Simulation summary

We ran HSE06 + spin-orbit coupling on p-type transport in Br3 Cs1 Hg1 (P3121, no. 152) and found that its thermopower S with 1e+18 carriers/cm³ at 600 K is 653 μV/K, its thermopower S with 1e+19 carriers/cm³ at 600 K is 455 μV/K, its thermopower S with 1e+20 carriers/cm³ at 600 K is 257 μV/K and its thermopower S with 1e+21 carriers/cm³ at 600 K is 63 μV/K. We ran HSE06 + spin-orbit coupling on CB electrons in Ca3 Ga4 O9 (Cmm2, no. 35) and found that its thermopower S with 1e+18 carriers/cm³ at 600 K is -460 μV/K, its thermopower S with 1e+19 carriers/cm³ at 600 K is -266 μV/K and its thermopower S with 1e+20 carriers/cm³ at 600 K is -102 μV/K. We ran r²SCAN on TeO3 (Pnma) and found that its average volume per atom is 11.8 Å³ per atom. In experiments on TeO3 (R-3c), the volume is 11.27 Å³/atom (diffraction). We ran r²SCAN on Al2 S4 Sr1 (Fddd, no. 70) and found that its dimensionless Fröhlich coupling strength for electrons is 1.92, its stabilisation energy of the electron polaron is 73 meV, its e⁻ polaron eff. mass is 1.1 m_e, its valence-band Fröhlich constant is 2.36, its hole-polaron binding energy Eb is 92 meV and its h⁺ polaron eff. mass is 2.0 m_e. We ran r²SCAN on CuSeO4·H2O (P-1, no. 2) (at 300 kelvin) and found that its lattice thermal conductivity along the a axis is 3.4 W/mK, its lattice thermal conductivity along the b axis is 3.0 W/mK and its lattice part of the thermal conductivity along c is 3.2 W/mK. We ran r²SCAN on pyrite-type RhS2 and found that its phonon free energy Fph(50 K) is 41 meV per atom, its phonon free energy Fph(100 K) is 39 meV per atom, its phonon free energy Fph(200 K) is 26 meV per atom, its phonon free energy Fph(298 K) is 3 meV per atom, its phonon free energy Fph(600 K) is -108 meV per atom and its phonon free energy Fph(1000 K) is -314 meV per atom. When Sr2CaTe3 (P-3m1) is calculated with r2SCAN + spin-orbit coupling, the undoped conductivity σ divided by scattering time τ at 900 K is 0.00014 ×10¹⁸ per Ω m s. When As1 Ge1 Se1 (C2/m, no. 12) (at 300 kelvin) is calculated with r2SCAN+rVV10, the median group velocity vg of the heat carriers in the most thermally resistive direction is 1.0 km s⁻¹ and the median τph (heat carriers, lowest-κ direction) is 25 ps. We ran r2SCAN + spin-orbit coupling on p-type transport in Ag1 Ba1 S1 Sc1 Se2 (Cmcm, no. 63) and found that its thermopower S with 1e+18 carriers/cm³ at 600 K is 554 μV/K, its thermopower S with 1e+19 carriers/cm³ at 600 K is 359 μV/K, its thermopower S with 1e+20 carriers/cm³ at 600 K is 186 μV/K and its thermopower S with 1e+21 carriers/cm³ at 600 K is 80 μV/K. We ran HSE on NaClO4·H2O (C2/c, no. 15) and found that its ε∞ is 2.02, its optical index n is 1.42, its birefringence Δn is 0.028, its below-gap reflectance is 0.030 and its electronic polarisability is 6.60 Å³ per formula unit. When Cu1 F4 Ni1 (P21/c, no. 14) is calculated with r2SCAN+U, the first-neighbor distance r(Cu–F) is 1.87 Å and the first-neighbor distance r(Ni–F) is 1.98 Å. When Au1 La1 Te2 (Pbcm, no. 57) is calculated with r2SCAN+rVV10, the average on-site force constant of La is 84 N/m, the average on-site force constant of Au is 70 N/m and the average on-site force constant of Te is 99 N/m.